DFT results

Within PBE0@PBE, InGaAlP3 (Cm) (+1% uniaxial strain along [010]) is found to have a calculated band gap of 2.85 eV.
Sn2S3Se (#156) was studied in r²SCAN+D3(BJ) (remark: doubtful), where its density of states within about 0.2 eV of the Fermi level equals 0.083 states/eV per atom.
Within optB88-vdW, PtSeTe (#156) (P3m1 configuration, 100% heteroatomic pairs) (remark: doubtful: it includes the strain energy of another functional's geometry) is found to have an energy relative to the P-3m1 order with 50% unlike pairs of -13.05 meV/atom.
Within optB88-vdW, PtSnS4 (#12) is found to have a lowest optical phonon at the zone centre (negative if imaginary) of 96.68 cm⁻¹.
Within PET-OMat-S (machine-learned potential), Nb3BaO6 (#160) (uniaxially strained by +1% along [0001], zero transverse strain) is found to have an energy relative to the unstrained cell of 1.090 meV/atom and a uniaxial stress, positive in tension of 2.628 GPa.
Within DFT-PBEsol, IrTiO4 (#65) ([001] axis strained uniaxially by +1%) is found to have a density of states within about 0.2 eV of the Fermi level of 0.371 states/eV per atom, an energy relative to the unstrained cell of 1.330 meV/atom and a uniaxial stress, positive in tension of 4.010 GPa.
Within DFT-PBEsol, Sn2Ni3Ag3 (#99) is found to have a density of 10.04 g/cm³, a mean distance to the nearest neighbour of 2.646 Å, a lattice constant a of 4.015 Å, a lattice constant c of 7.560 Å and a mean distance from the Ni site to its first shell of neighbours of 2.700 Å.
Cu2Pt (#225) was studied in PW91 (remark: doubtful), where its density of states within about 0.2 eV of the Fermi level equals 0.416 states/eV per atom and its mean Fermi velocity equals 3.074 10⁵ m/s.
MgCdSTe (P3m1) was studied in PBE+D3(BJ), where its volume equals 28.9 Å³/atom.
GeSiO4 (#4) (biaxially strained by -2.4% in the (100) plane) was studied in PBE+D3, where its mean electron mass equals 0.59 m_e.
Within DFT-r2SCAN, Zr3Hf3C4 (#156) (constrained to the Hf3Ti3C4 lattice) is found to have a mean distance to the nearest neighbour of 2.198 Å and a mean distance from the Zr site to its first shell of neighbours of 2.248 Å.
rock salt VN (#225) was studied in WC, where its volume equals 8.6 Å³/atom. Experimentally, it has a volume of 8.77 Å³/atom (diffraction).
Within PBEsol+SOC, beta-PbF2 (external pressure of 2.5 GPa) is found to have a mean electron mass of 0.73 m_e.
PbSi3C2Ge2 (#156) was studied in DFT-r2SCAN, where its volume equals 17.6 Å³/atom.
WVS2Te2 (P3m1) (+4.5% biaxial strain in the (0001) plane, other dimensions held) was studied in r²SCAN+rVV10, where its net moment equals 0.18 μB/atom.
Ga2AlSb3 (Imm2) (+1% uniaxial strain along [100]) was studied in MACE-MPA-0 (machine-learned potential), where its lowest optical phonon at the zone centre (negative if imaginary) equals 60.26 cm⁻¹.